Computed values

## CaAgTe2 (P4/mmm)
TPSS results
volume per atom: 29.0 Å^3/atom

## tetragonal LiPt8 (I4/mmm)
MACE-MPA-0 (machine-learned potential) results
Hill shear modulus: 70.00 GPa
Hill-averaged Young's modulus: 189.8 GPa
single-crystal elastic constant C11: 327.5 GPa
single-crystal elastic constant C12: 150.1 GPa
single-crystal elastic constant C13: 186.2 GPa
single-crystal elastic constant C33: 272.9 GPa

## Na3VTe4 (R3m), at 1.5 GPa
PBEsol results
length of lattice vector a: 10.76 Å
lattice constant c: 6.588 Å
crystal density: 4.754 g cm⁻³
mean nearest-neighbor separation: 2.735 Å
shortest V–X distance (X in the first shell): 2.504 Å
longest V–X distance (X = first-shell neighbor): 2.504 Å

## tetragonal Zr2N2O (I4/mmm), (100) biaxial strain, ε = +2%
evGW0@r²SCAN results
computed band-gap energy: 3.12 eV

## tetragonal zinc orthotitanate, (001) biaxial strain, ε = -0.75%
PET-OMat-S (machine-learned potential) results
volume per atom: 11.2 Å^3/atom
measured: unstrained Zn2TiO4 (P4322): volume = 10.81 Å³/atom (diffraction)

## hexagonal ordered Ta0.5Nb0.5Co2 (P63mc), ferromagnetic configuration
BEEF-vdW results
computed band-gap energy: 0.00 eV

## hexagonal manganese(II) sulfide (P63mc)
SCAN results
remark: not the ground state
maximum local spin moment: 4.487 μB
measured: ordered moment = 5 μB (wurtzite, for Mn)

## trigonal Cu2Pt2Co (P-3m1)
r2SCAN results
DOS near E_F (about ±0.2 eV): 0.665 states/eV per atom
spin polarisation of the electronic states near the Fermi level: -48.08 %
maximum local spin moment: 2.077 μB

## tetragonal SnCo2Ti (P4/mmm), (001) biaxial strain, ε = -0.5%
mBEEF results
computed band-gap energy: 0.00 eV

## Cd5Be3S7Te (Cm), -3% uniaxial strain along [010]
PBEsol results
hole eff. mass (directional harmonic avg.): 0.495 m₀
energy relative to the unstrained structure: 4.411 meV per atom
stress along the uniaxial loading direction (positive for tension): -2.126 GPa

## tetragonal GaCoFeV (P4222)
PBEsol results
volume per atom: 11.3 Å^3/atom

## orthorhombic FeMnGe (Pmmn), at 8 GPa
PBEsol results
volume per atom: 12.0 Å^3/atom

## 87R-silicon carbide, (11-20) biaxial strain, ε = +1.2%
Tersoff (force field) results
energy relative to the unstrained structure: 5.089 meV per atom
mean in-plane stress σ_∥ (positive = tensile): 6.591 GPa

## CdHg4STe4 (Imm2)
PBEsol results
computed band-gap energy: 0.00 eV

## trigonal Sn3S2Te4 (P3m1)
rev-vdW-DF2 results
volume per atom: 28.7 Å^3/atom

## monoclinic Sc4S2TeSeCl4 (Cm)
LDA results
remark: doubtful: it includes the strain energy of another functional's geometry
formation enthalpy: -1.96 eV atom⁻¹

## orthorhombic samarium disulfide (Pbcm)
r²SCAN+D3(BJ) results
magnetization M: 1.58 Bohr magnetons per atom

## trigonal BiPd2Te3 (P-3m1)
PET-OMat-S (machine-learned potential) results
B_0: 51 GPa

## orthorhombic Ga2NiIr2Zr3Mg (Amm2)
HSE06 results
volume per atom: 17.1 Å^3/atom

## monoclinic RuAsSe (P21)
HSE06 results
volume per atom: 17.3 Å^3/atom

## orthorhombic GaAlS2Te (Pmm2)
PBEsol results
hole eff. mass (directional harmonic avg.): 1.688 m₀

## tetragonal potassium oxopentachloromolybdate(V) (I4mm)
HSE06 results
remark: doubtful
conduction-band effective mass: 1.89 m₀

## orthorhombic InRhCa (Pnma)
r²SCAN+rVV10 results
volume per atom: 21.5 Å^3/atom

## trigonal ordered AgIn0.5Ga0.5S2 (P-3m1)
r2SCAN results
volume per atom: 22.2 Å^3/atom